According to GFN1-xTB (tight binding), tetragonal Al$_{4}$As$_{2}$PSb (I$\bar{4}$, tetragonal) has a Debye temperature Θ$_{D}$ from the average sound velocity of 318.7 K.
At the DFT-PBEsol level, tetragonal MgN$_{2}$Sn (I$\bar{4}$2d, tetragonal) shows a Debye temperature Θ$_{D}$ from the average sound velocity of 471.3 K.
According to DFT-PBEsol, orthorhombic MoRu$_{12}$V$_{3}$ (Imm2, orthorhombic) has a Debye temperature Θ$_{D}$ from the average sound velocity of 495.7 K.
At the DFT-PBEsol level, TiWP2 (P-3m1) shows a Debye temperature Θ$_{D}$ from the average sound velocity of 537.2 K.
At the MACE-MPA-0 (machine-learned potential) level, orthorhombic Cd$_{5}$Sc$_{6}$Si (Cmmm, orthorhombic) shows a Debye temperature Θ$_{D}$ from the average sound velocity of 269.7 K.
According to DFT-PBEsol, orthorhombic Br$_{5}$Fr$_{4}$Rb (Immm, orthorhombic) has a Debye temperature Θ$_{D}$ from the average sound velocity of 98.19 K.
At the DFT-PBEsol level, monoclinic C$_{5}$Ta$_{4}$W (C2/m, monoclinic) shows a Debye temperature Θ$_{D}$ from the average sound velocity of 582.1 K.
At the DFT-PBEsol level, orthorhombic InS$_{2}$Se$_{2}$Ta$_{2}$ (Imm2, orthorhombic) shows a Debye temperature Θ$_{D}$ from the average sound velocity of 238.6 K.
According to EAM (force field), tetragonal Al$_{10}$Co$_{2}$NiTi (I4/mmm, tetragonal) (remark: doubtful: it relaxed to a cell whose proportions differ from the given one's by over 8%) has a Debye temperature Θ$_{D}$ from the average sound velocity of 338.9 K.
According to DFT-PBEsol, triclinic PdTa$_{5}$ (P$\bar{1}$, triclinic) has a Debye temperature Θ$_{D}$ from the average sound velocity of 269.7 K.
According to DFT-PBEsol, Ru5Pt2 (Immm) has a Debye temperature Θ$_{D}$ from the average sound velocity of 481.0 K.
According to DFT-PBEsol, orthorhombic MnTa$_{2}$W (Pmma, orthorhombic) has a Debye temperature Θ$_{D}$ from the average sound velocity of 349.4 K.
At the DFT-r2SCAN level, orthorhombic N$_{2}$Zr$_{3}$ (Immm, orthorhombic) shows a Debye temperature Θ$_{D}$ from the average sound velocity of 548.9 K.
At the DFT-PBEsol level, orthorhombic CuRh$_{5}$Y$_{6}$ (Cmmm, orthorhombic) shows a Debye temperature Θ$_{D}$ from the average sound velocity of 266.5 K.
At the DFT-PBEsol level, TaNbCo (Fmmm) shows a Debye temperature Θ$_{D}$ from the average sound velocity of 341.2 K.
According to DFT-PBEsol, Al$_{2}$MnO$_{4}$ spinel (Fd$\bar{3}$m, cubic) (remark: not the ground state) has a Debye temperature Θ$_{D}$ from the average sound velocity of 680.8 K.
At the GFN1-xTB (tight binding) level, orthorhombic Pb$_{5}$STe$_{4}$ (Immm, orthorhombic) shows a Debye temperature Θ$_{D}$ from the average sound velocity of 245.2 K.
At the DFT-PBEsol level, Ba3Au4 (Immm) shows a Debye temperature Θ$_{D}$ from the average sound velocity of 137.5 K.
According to DFT-PBEsol, trigonal Ca$_{2}$MgS$_{3}$ (P$\bar{3}$m1, trigonal) has a Debye temperature Θ$_{D}$ from the average sound velocity of 478.1 K.
At the DFT-PBEsol level, monoclinic MoN$_{3}$Zr$_{2}$ (C2/m, monoclinic) shows a Debye temperature Θ$_{D}$ from the average sound velocity of 685.5 K.
At the SevenNet-0 (machine-learned potential) level, orthorhombic B$_{3}$C$_{5}$Ce$_{3}$U (Pmm2, orthorhombic) shows a Debye temperature Θ$_{D}$ from the average sound velocity of 395.8 K.
At the DFT-HSE06 level, orthorhombic Ag$_{3}$Pd$_{5}$ (Cmmm, orthorhombic) shows a Debye temperature Θ$_{D}$ from the average sound velocity of 264.7 K.
At the DFT-PBEsol level, LaSi (Cmcm) shows a Debye temperature Θ$_{D}$ from the average sound velocity of 325.7 K. Experiment gives LaSi (Pnma) a Debye temperature of 317 K (ceramic, calorimetric, heat capacity).
According to DFT-PBEsol, orthorhombic CuV$_{5}$ (Cmmm, orthorhombic) has a Debye temperature Θ$_{D}$ from the average sound velocity of 410.1 K.
According to DFT-PBEsol, tetragonal AgCa$_{2}$ (I4/mmm, tetragonal) has a Debye temperature Θ$_{D}$ from the average sound velocity of 220.1 K.
At the MACE-MPA-0 (machine-learned potential) level, Al8C2S5O3 (P1) shows a Debye temperature Θ$_{D}$ from the average sound velocity of 519.1 K.
According to PET-MAD-S 1.6 (machine-learned potential), Pd4AuSnAs2 (Immm) has a Debye temperature Θ$_{D}$ from the average sound velocity of 199.8 K.
At the DFT-PBEsol level, orthorhombic BNi (Pnma, orthorhombic) shows a Debye temperature Θ$_{D}$ from the average sound velocity of 679.4 K.
At the PET-MAD-S 1.6 (machine-learned potential) level, trigonal CuF$_{6}$NaTi (P312, trigonal) shows a Debye temperature Θ$_{D}$ from the average sound velocity of 362.6 K.
According to PET-OMat-S (machine-learned potential), orthorhombic Nb$_{5}$Tl (Cmmm, orthorhombic) has a Debye temperature Θ$_{D}$ from the average sound velocity of 303.4 K.
According to EAM (force field), monoclinic CoFeNi$_{3}$Pt$_{3}$ (C2/m, monoclinic) has a Debye temperature Θ$_{D}$ from the average sound velocity of 281.2 K.
At the DFT-r2SCAN level, orthorhombic Ba$_{4}$H$_{4}$SeTe (Cmmm, orthorhombic) shows a Debye temperature Θ$_{D}$ from the average sound velocity of 212.0 K.